First-principles data

PET-MAD-S 1.6+D3(BJ) (machine-learned potential) gives MgZnO2 (space group P-4m2) (-1.2% biaxial strain in the (100) plane) a mean atomic volume of 11.5 Å³ per atom.
PET-OMAD-S (machine-learned potential) predicts that CaTi4P6O24 (space group R-3, No. 148) (uniaxial [0001] strain of +0.75%) has a mean atomic volume of 13.0 Å³ per atom.
GGA-PBE gives orthorhombic perovskite yttrium scandate ((001)-plane biaxial strain: +3%) a mean atomic volume of 13.0 Å³ per atom.
PET-OMAD-S (machine-learned potential) predicts that rhombohedral BTO ((0001)-plane biaxial strain: -3%) has a mean atomic volume of 12.2 Å³ per atom. Experimentally, unstrained BaTiO3 (R3m) has a volume of 12.83 Å³/atom (diffraction).
GGA-PBEsol predicts that Al3As2Sb (space group Imm2) (+0.8% uniaxial strain along [100]) has a mean atomic volume of 25.0 Å³ per atom.
DFT-LDA predicts that B3N2P (space group Imm2, No. 44) has a mean atomic volume of 7.5 Å³ per atom.
GGA-PBE gives Sr2TiNbSe6 (space group P4/mmm, No. 123) a mean atomic volume of 26.1 Å³ per atom.
GGA-PBE predicts that Mn4CoNi5 (space group P4/mmm, No. 123) has a mean atomic volume of 12.2 Å³ per atom.
PET-OMat-S (machine-learned potential) predicts that Ga2AsBi (space group P-4m2, No. 115) (under 0.5 GPa) (remark: doubtful: it relaxed to a cell whose proportions differ from the given one's by over 8%) has a mean atomic volume of 23.0 Å³ per atom.
GFN1-xTB (tight binding) predicts that NbW2MoSe8 (space group Pmm2, No. 25) has a mean atomic volume of 18.7 Å³ per atom.
GGA-PBE gives HfRuN2 (space group P-6m2, No. 187) a mean atomic volume of 11.1 Å³ per atom.
GGA-PBE gives AuGaSbCl (space group R3m, No. 160) (under 1.5 GPa) a mean atomic volume of 24.6 Å³ per atom.
PET-OMat-S (machine-learned potential) predicts that PtCoAl (space group P3m1, No. 156) has a mean atomic volume of 13.6 Å³ per atom.
MACE-MPA-0 (machine-learned potential) predicts that cadmium metastannate (CdSnO3) (space group C2/m, No. 12) ((010)-plane biaxial strain: -2%) has a mean atomic volume of 14.1 Å³ per atom.
MACE-MPA-0 (machine-learned potential) predicts that LaAuAl3 (space group I4mm, No. 107) (under 3 GPa) has a mean atomic volume of 20.3 Å³ per atom.
GGA-PBEsol gives copper aluminum telluride (CuAlTe2) (space group P3m1, No. 156) a mean atomic volume of 27.0 Å³ per atom.